According to PET-OMAD-S (machine-learned potential), SrMgSi [No. 62] has a formation energy per atom of -0.43 eV atom⁻¹.

At the PBEsol level, TlTeS [No. 1] (+0.75% isotropic strain within the (001) plane) shows a frequency of the lowest Γ-point optical mode (negative values denote imaginary frequencies) of 31.85 cm⁻¹.

According to r2SCAN+D3(BJ), CdAgPO4 [No. 82] has a directionally averaged hole effective mass (harmonic mean) of 2.690 m_0.

At the WC level, Sr2LuPO6 [Fm-3m] shows a calculated smallest direct gap of 4.873 eV.

At the rVV10 level, Ga2Al2Te3S3 [No. 8] shows a modulus of rigidity (Hill average) of 16.21 GPa, a Hill Young's modulus EH of 41.88 GPa, a highest phonon frequency at q = 0 for the cell used in the calculation of 346.9 cm⁻¹, a ΔH_mix relative to GaAlS3 (Cmc21) and GaAlTe3 (Cmc21) of 43.87 meV atom⁻¹ and a VRH Poisson's ratio of 0.292.

At the r2SCAN level, MgCdS2 [No. 160] shows a frequency of the lowest Γ-point optical mode (negative values denote imaginary frequencies) of 62.56 cm⁻¹, a lattice thermal conductivity (κxx + κyy + κzz)/3 at 300 K of 12.99 W/m·K, a 300 K lattice thermal conductivity (LTC) transverse to the c axis of 14.93 W/m·K and a mean phonon thermal conductivity κph at 300 K, excluding phonon-isotope scattering of 13.51 W/m·K.

According to PET-OMat-S (machine-learned potential), BeCN2 [No. 119] (pressurized to 10 GPa) has a volume of 8.9 Å³/atom.

At the PBEsol level, Cs2Ac2SeS3 [Pm] (-0.8% uniaxial strain along [100]) shows a volume of 34.6 Å³/atom.

At the r2SCAN level, magnesium cyanamide [No. 166] (-1% isotropic strain within the (11-20) plane) shows a unit cell dimension c of 13.99 Å, a density of 2.504 g cm⁻³, a mean nearest-neighbour (NN) spacing of 1.459 Å, a shortest Mg nearest-neighbour distance of 2.167 Å, a longest Mg–X distance (X = first-shell neighbor) of 2.185 Å and an out-of-plane strain ε⊥ for the (11-20) orientation of 0.699 %. Experimentally, unstrained MgCN2 (R-3m) has a = 3.273, c = 14.128 Å (powder X-ray diffraction).

At the PBEsol level, NaLiCdO2 [No. 12] shows a Debye characteristic temperature from elastic data of 316.5 K.

According to PBEsol, B3N2P [No. 119] has a me* of 0.41 m_0.

According to PBEsol, BeCd3S2Te2 [No. 8] has a modulus of rigidity (Hill average) of 17.35 GPa, a Hill Young's modulus EH of 46.92 GPa, a VRH Poisson's ratio of 0.352, a vL (polycrystal) of 3.759 km/s and a shear sound speed (polycrystalline) of 1.797 km/s.

According to r2SCAN, TaVPt6 [No. 65] (+2.4% isotropic strain within the (001) plane) has a density of states within about 0.2 eV of the Fermi energy of 0.584 states/eV per atom, a degree of spin polarisation around EF of 30.26 %, a largest local magnetic moment (spin contribution) of 1.600 μ_B, an E_strained − E_unstrained of 26.66 meV atom⁻¹ and a mean in-plane normal stress in the tension-positive convention of 11.20 GPa.

At the rSCAN level, Pt2CuZn [Pmm2] shows a calculated band-gap energy of 0.00 eV.

At the RPA@r2SCAN level, Mn3Co [No. 221] (remark: doubtful) shows a formation energy per atom of 0.07 eV atom⁻¹.

At the r2SCAN level, Zr2PdNi3Al2 [No. 156] shows a ρph(300 K) in the ab plane of 23.83 uOhm cm, a phonon contribution to the c-axis resistivity at 300 K of 38.27 uOhm cm, a λe-ph of 0.472 and an electronic MFP λe (T = 300 K) of 4.551 nm.

At the PBEsol level, rhombohedral lanthanum aluminate (under uniaxial strain of +2% in the [11-20] direction) (remark: without LO-TO splitting) shows a highest optical phonon frequency at Γ of 741 cm⁻¹.

At the PET-MAD-S 1.6+D3(BJ) (machine-learned potential) level, magnesium nitride [No. 167] (under uniaxial strain of -1% in the [0001] direction) shows a lattice thermal conductivity (κxx + κyy + κzz)/3 at 300 K of 16.04 W/m·K, a 300 K lattice thermal conductivity (LTC) transverse to the c axis of 15.36 W/m·K, a c-axis lattice thermal conductivity at 300 K of 17.41 W/m·K and a mean phonon thermal conductivity κph at 300 K, excluding phonon-isotope scattering of 16.70 W/m·K.

At the PBEsol level, In2GaN2As [No. 156] (remark: without LO-TO splitting) shows a highest optical phonon frequency at Γ of 581 cm⁻¹.

At the HISS level, WGa [No. 63] shows a calculated band-gap energy of 0.00 eV.

At the HSE03 level, V3FeO6 [No. 146] shows a largest local magnetic moment (spin contribution) of 4.139 μ_B and a ΔH_mix relative to Fe2O3 (R-3c) and V2O3 (R-3c) of -85.64 meV atom⁻¹.

According to HSE03, Nb4C2SeSTe2 [Cm] has a density of states within about 0.4 eV of the Fermi energy of 0.198 states/eV per atom.

At the PBEsol level, zinc diphosphide [No. 194] (remark: without LO-TO splitting) shows a highest optical phonon frequency at Γ of 398 cm⁻¹.

At the LDA level, delafossite copper gallium oxide (remark: without LO-TO splitting) shows a highest optical phonon frequency at Γ of 732 cm⁻¹. Experiment gives CuGaO2 (R-3m) a highest zone-centre phonon of 729 cm⁻¹ (rhombohedral delafossite, Raman spectroscopy).

According to HISS, Zn2MgAl2 [No. 139] has a volume of 17.9 Å³/atom.

At the PET-OMAD-S (machine-learned potential) level, Ti3Mo2Ge3C8 [No. 156] shows a frequency of the lowest Γ-point optical mode (negative values denote imaginary frequencies) of 36.67 cm⁻¹.

At the PET-OMAD-S+D3(BJ) (machine-learned potential) level, Li2CdSiTe4 [I-42m] shows a formation energy per atom of -0.42 eV atom⁻¹.

According to HSE06, NbMo5PtAl [No. 25] has a calculated band-gap energy of 0.00 eV.

At the MS-PBEl level, TiTaNb2Mo4 [No. 166] shows a density of states within about 0.2 eV of the Fermi energy of 0.933 states/eV per atom.

At the r2SCAN level, indium oxide [No. 148] (applied [11-20]–[1-100] shear of +0.75%) (remark: without LO-TO splitting) shows a highest optical phonon frequency at Γ of 611 cm⁻¹. As measured, unstrained In2O3 (cubic bixbyite, Ia-3) has a highest zone-centre phonon of 636.2 cm⁻¹ (single crystal, 10 K, Raman spectroscopy).

At the r2SCAN+rVV10 level, MnF2Cl2 [No. 13] (pressurized to 4.5 GPa) shows a frequency of the lowest Γ-point optical mode (negative values denote imaginary frequencies) of 93.10 cm⁻¹.

According to PET-OMAD-S (machine-learned potential), HfZr3Cu2 [P4mm] has an elastic modulus C44 of 59.84 GPa, a VRH Poisson's ratio of 0.339, a vL (polycrystal) of 4.292 km/s, a shear sound speed (polycrystalline) of 2.118 km/s and a Debye characteristic temperature from elastic data of 267.2 K.